formula; space group; system; theory; calculated band gap [eV]; experiment
Ruddlesden-Popper strontium orthostannate; I4/mmm; under an applied pressure of 3 GPa; DFT-PBEsol; 3.01; Sr2SnO4 (Cmce) at ambient pressure: optical gap = 4.6 eV (roughly, at an unstated temperature, by optical absorption)
PdCuAuIn; Pmmm; under an applied pressure of 3 GPa; vdW-DF-C09; 0.00; -